DFT results

InGaSb2 (space group Cm) was studied in PET-OMat-S (machine-learned potential), where its shear modulus (Hill average) equals 22.47 GPa, its Young's modulus (Hill average) equals 57.75 GPa, its Poisson's ratio (Hill average) equals 0.285, its longitudinal speed of sound in a polycrystal equals 3.330 km/s, its transverse speed of sound in a polycrystal equals 1.827 km/s and its elastic Debye temperature equals 203.7 K. Within RPBE, a (110)-oriented surface of Ga1 In1 N2 (space group I4̄2d) (3.4 Å thick film) (remark: doubtful: it includes the strain energy of another functional's geometry) is found to have a surface energy of 1.11 J/m². Within PBEsol, a neutral Ge vacancy in GeSi11 (space group P3m1) (48-atom cell) is found to have a computed gap between filled and empty levels of 0.000 eV. A neutral W-on-Te antisite (next to 3 W) in NbWSe2Te2 (space group P3m1) (24-atom cell) was studied in rev-vdW-DF2, where its density of states within about 0.4 eV of the Fermi level equals 0.610 states/eV per atom. Within PBE, a (001)-oriented surface of Bi1 Zn1 (space group Pbca) (12.7 Å thick film) is found to have a surface energy of 0.14 J/m². Within PBE, a (110)-oriented surface of Pb1 Sn1 Te2 (space group P4/mmm) (16.2 Å thick film) is found to have a mean distance to the nearest neighbour of 3.144 Å, a distance between the film's outermost nuclei of 13.15 Å and a shortest distance between two atoms of 3.055 Å. Within SevenNet-l3i5 (machine-learned potential), Cd1 Mg1 Te4 Zn2 (space group Cm) is found to have a shear modulus (Hill average) of 15.50 GPa and a Young's modulus (Hill average) of 41.05 GPa. O replacing N (ON) in Fe4 N1 (space group Pm3̄m) (x_O = 25%) was studied in PBE, where its density of states within about 0.4 eV of the Fermi level equals 0.877 states/eV per atom, its spin polarisation near the Fermi level equals -71.30 %, its net spin moment of the cell equals 41.27 μB and its largest spin moment on one atom equals 3.019 μB. Within r2SCAN, a (112̄0)-oriented surface of Bi2 Lu1 Pt2 Sc1 (space group R3m) (7.0 Å thick film) (remark: doubtful) is found to have a work function of 3.96 eV. Within PBE, Ni8Ag2Cu2Sn3Sb (space group I4/mmm) (remark: doubtful: it includes the strain energy of another functional's geometry) is found to have an energy of mixing from Ni4AgCuSn2 and Ni4AgCuSb2 in the P4/mmm structure of -8.476 meV/atom. Within PBEsol, the (111) surface of NaTl-type LiZn (space group Fd-3m) (14.0 Å film) is found to have a surface energy of 0.76 J/m². YSc2InGa2N6 (space group Cm) was studied in PET-OMat-S (machine-learned potential), where its bulk modulus equals 151 GPa. Within PBEsol, La2CuSi3 (space group P-6m2) is found to have a density of states within about 0.4 eV of the Fermi level of 0.521 states/eV per atom. A sheet of SnO2 (space group P-3m1) (1 layer) was studied in PBE+D3(BJ), where its mean distance to the nearest neighbour equals 2.121 Å, its height between the outermost atoms equals 2.035 Å and its lattice constant a equals 3.223 Å. Within PBEsol, a (110)-oriented surface of Al2 Cu1 Mn1 (space group P4/mmm) (6.0 Å thick film) is found to have a work function of 4.65 eV. Experiment gives CoTiO3 (R-3) an ordered moment of 3.08 μB (for Co, at 1.5 K, by neutron diffraction, on a powder). ilmenite-type CoTiO₃ was studied in LDA+U, where its largest spin moment on one atom equals 2.660 μB. Within r2SCAN, Co5 Ru1 (space group P2/m) is found to have a density of states within about 0.2 eV of the Fermi level of 0.729 states/eV per atom, a spin polarisation near the Fermi level of -40.79 % and a largest spin moment on one atom of 1.968 μB. In the lab, the (10-10) surface of ZnO (P63mc) shows an electron affinity of 4.6 eV ((10-10) face). A (101̄0)-oriented surface of wurtzite ZnO (space group P6₃mc) (11.4 Å thick film) was studied in PBE, where its electron affinity equals 4.92 eV. Within PBEsol+D3(BJ), a neutral In vacancy (next to 1 P and 3 Sb) in In2GaP2Sb (space group P3m1) (24-atom cell) (remark: doubtful) is found to have a net spin moment of the cell of 0.991 μB. Bi1 S1 Sb3 Se1 Te4 (space group Cm) was studied in SevenNet-l3i5+D3(BJ) (machine-learned potential), where its bulk modulus equals 37 GPa. Nb1 P3 Ta2 (space group Amm2) was studied in r2SCAN (remark: doubtful: it includes the strain energy of another functional's geometry), where its formation energy equals -1.04 eV per atom. Hf1 O4 Sn1 (space group Cmmm) was studied in PBE (remark: doubtful: it includes the strain energy of another functional's geometry), where its formation energy equals -2.58 eV per atom. Pd1 Se6 Ta2 (space group C2/m) was studied in PBE, where its density of states at the Fermi level equals 0.188 states/eV per atom. Ga3 Ta1 (space group I4/mmm) was studied in PBE, where its density of states within about 0.2 eV of the Fermi level equals 0.223 states/eV per atom and its mean Fermi velocity equals 4.433 10⁵ m/s.